Simulation summary

tetragonal lead titanate | PBE (remark: doubtful: it relaxed to a cell whose proportions differ from the given one's by over 8%) | theoretical E_g: 1.9 eV
ordered In0.5Ga0.5N in P3m1, +2.4% uniaxial strain along [0001], other dimensions held | HSE06@PBE | theoretical E_g: 1.1 eV; vs experimental value: In0.5Ga0.5N (alloy, wurtzite, P63mc): band gap = 1.75 eV (film, 295 K, optical absorption)
ordered In0.5Al0.5N in P3m1, -3% uniaxial strain along [0001] | r2SCAN | theoretical E_g: 1.2 eV; vs experimental value: In0.5Al0.5N (alloy, wurtzite, P63mc): optical gap = 2.56 eV (film, sputtered on sapphire, degenerate n-type 10^20-10^21 cm-3, Burstein-Moss shifted)
monoclinic lanthanum tantalate in P2_1/c, +0.5% uniaxial strain along [010] | r2SCAN | theoretical E_g: 3.9 eV
chalcopyrite MgSiP2 in I-42d, -1.6% uniaxial strain along [001] | HSE06@PBE | theoretical E_g: 1.8 eV; vs experimental value: unstrained MgSiP2 (chalcopyrite, I-42d): band gap = 2.03 eV
ordered Si0.5Ge0.5 in R-3m | GW (G0W0 from PBEsol) | theoretical E_g: 0.9 eV; vs experimental value: Si0.5Ge0.5 (alloy, amorphous): optical gap = 1.43 eV (film, hydrogenated a-Si,Ge:H, about 50 at.% Ge, magnetron sputtered, Tauc plot)
TaMoN2 in P-3m1 | r²SCAN+D3(BJ)-ATM+SOC | theoretical E_g: 0.0 eV
LaSiGeNbO8 in I-4m2 | HSE06+D3(BJ) | theoretical E_g: 4.1 eV
Ca2ScNbO6 in P4/mmm | PBE | theoretical E_g: 1.2 eV
Ru3Ir in Imm2, +1.6% biaxial strain in the (100) plane | r²SCAN+rVV10 | theoretical E_g: 0.0 eV
Mn2OSe in R-3m | r2SCAN | theoretical E_g: 0.0 eV
ZrSnGe3SiN8 in Pm | PBE | theoretical E_g: 1.4 eV